First-principles data

| Formula | Symmetry | System | Theory | Remark | Average volume per atom [A^3/atom] | experimental value |
|---|---|---|---|---|---|---|
| inverse spinel Fe₃O₄ | - | - | DFT-r2SCAN | - | 10.8 | volume 10.57 Å³/atom (diffraction) |
| TiNbB4 | Pmmm | 1 + 1 superlattice | DFT-r2SCAN | - | 8.9 | - |
| Mo2Ru4RhAl | R-3m | - | DFT-HSE06 | - | 13.9 | - |
| V₂TaIr | P4₂/mmc, tetragonal | - | HSEsol | - | 14.3 | - |
| SrZnO2 | Pnma | - | DFT-PBEsol | - | 13.5 | volume 13.90 Å³/atom (diffraction) |
| Nb₅Ga | P2/m, monoclinic | -1.5% [100] uniaxial strain | DFT-PBEsol | doubtful: it relaxed to a cell whose proportions differ from the given one's by over 8% | 17.0 | - |
| MgCd₂Sc₆Zn₃ | Cmmm, orthorhombic | - | DFT-HSE06 | - | 20.6 | - |
| B₂AsN | P4̄m2, tetragonal | - | DFT-PBEsol | - | 9.4 | - |
| NaLaIn2Cl6 | R3 | - | r²SCAN+SOC | - | 31.8 | - |
| hexagonal Pd₂Si | - | - | PET-OMat-S (machine-learned potential) | - | 14.4 | volume 13.94 Å³/atom (diffraction) |
| pyrite-type SnO₂ | - | - | PET-OMAD-S (machine-learned potential) | - | 11.1 | SnO2 (P42/mnm): volume 11.91 Å³/atom (diffraction) |
| Pb₂Sn₄Te₃Se₃ | C2/m, monoclinic | - | DFT-r2SCAN | - | 30.6 | - |